[r2SCAN] AgTlSnF6 (space group P312): atomic volume = 19.2 Å³ per atom
[PBEsol] Ba2Ca4Se5S (space group C2): ε(0) = 16.2
[r2SCAN+rVV10] CrB4 (space group Immm), +1.6% biaxial strain in the (001) plane: atomic volume = 7.6 Å³ per atom [measured: unstrained CrB4 (Immm): volume = 7.48 Å³/atom (293 K, diffraction)]
[PBEsol] monoclinic CaRu₂S₂O₄ (space group C2) (remark: doubtful): net spin moment = 0.01 Bohr magnetons per atom